First-principles data

## Pt-Ni compound PtNi (R-3m)
r2SCAN+rVV10 results
volume per atom: 13.2 Å3/atom

## tungsten vanadium carbide WV3C4 (P-6m2)
BEEF-vdW results
volume per atom: 9.7 Å3/atom

## Ba2CaSrTaNbO9 (P3m1)
GGA-PBEsol results
volume per atom: 15.2 Å3/atom

## ordered Ba2PCl0.5Br0.5 (P2/m)
r²SCAN results
volume per atom: 36.7 Å3/atom

## ordered Rb0.5Na0.5H (Amm2)
r2SCAN+D4 results
volume per atom: 20.2 Å3/atom

## Au-Ni compound AuNi7 (Fm-3m)
GGA-PBEsol results
volume per atom: 11.3 Å3/atom

## BeZnS2 (P-4m2), at 1.5 GPa
PET-OMat-S (machine-learned potential) results
volume per atom: 16.9 Å3/atom

## MgZrNi2 (Immm)
r²SCAN results
volume per atom: 15.0 Å3/atom

## ZnSiPSb (I212121)
PET-OMat-S+D3(BJ) (machine-learned potential) results
volume per atom: 22.6 Å3/atom

## MgScPtCu (F-43m)
HISS results
volume per atom: 16.5 Å3/atom

## Sr2BiTaO6 (Fm-3m)
PET-OMat-S (machine-learned potential) results
volume per atom: 15.8 Å3/atom

## scandium hafnium oxide Sc2Hf2O7 (Fd-3m)
GGA-PBEsol results
volume per atom: 11.8 Å3/atom

## tetragonal platinum monosulfide, (110) biaxial strain, ε = -0.8%
GFN1-xTB (tight binding) results
remark: doubtful: it relaxed to a cell whose proportions differ from the given one's by over 8%
volume per atom: 18.6 Å3/atom
lab value: unstrained PtS (P42/mmc): volume 18.36 Å³/atom (diffraction)

## Nb-Ta-Mo compound NbTa2Mo3 (Amm2)
LDA results
volume per atom: 16.1 Å3/atom

## YZnSbS (R-3m)
HSE06+D3(BJ) results
volume per atom: 23.4 Å3/atom

## aluminum carbide Al2C (P-3m1)
r²SCAN results
volume per atom: 12.2 Å3/atom

## ordered MnRu2Al1.5In1.5 (I4/mmm)
HSE results
volume per atom: 15.7 Å3/atom

## BaCdOPo (P63mc), +1.5% biaxial strain in the (10-10) plane
PET-MAD-S 1.6 (machine-learned potential) results
volume per atom: 29.5 Å3/atom

## Ga2BNP2 (Cm)
PET-MAD-S 1.6 (machine-learned potential) results
volume per atom: 14.0 Å3/atom

## Heusler HfPd2Sn (Fm-3m), -0.8% biaxial strain in the (001) plane
BEEF-vdW results
volume per atom: 18.3 Å3/atom

## ordered In0.5Ga0.5BN2 (I-42m), +0.8% uniaxial strain parallel to [001]
PET-OMat-S (machine-learned potential) results
volume per atom: 9.4 Å3/atom

## cobalt aluminum germanide Co3Al2Ge2 (Immm), (100) biaxial strain, ε = +0.5%
HSE results
volume per atom: 12.6 Å3/atom

## ZrTi2S5Se (Cm)
rVV10 results
volume per atom: 21.4 Å3/atom

## ScAg2In (Fm-3m)
PET-OMAD-S (machine-learned potential) results
volume per atom: 18.6 Å3/atom
lab value: volume 18.97 Å³/atom (diffraction)